Simulation summary

crystal	symmetry	experiment	theory	result
CuGe4Zr2	Cmcm	-	DFT (r2SCAN)	elongation of the equilibrium shape 1.07; flatness of the equilibrium shape 1.054; share of the equilibrium shape on its main form of face 25 %; mean surface energy of the equilibrium shape 1.43 J/m²; formation energy of a 5 nm particle -0.368 eV per atom; sphericity of the equilibrium shape 0.94
Hf2Zr2Co2In5	Pbam	-	DFT (r2SCAN)	shear modulus 47 GPa; Young's modulus 122 GPa
Sr2Zn3	Immm	-	DFT (r2SCAN)	surface energy of the lowest termination of the easiest face 0.35 J/m²; work function of the lowest termination of the easiest face 2.48 eV
TbFeO3	Pnma	formation enthalpy -2.869 eV/atom (compiled experimental thermochemistry)	hybrid DFT (HSE06)	energy of formation -2.8 eV per atom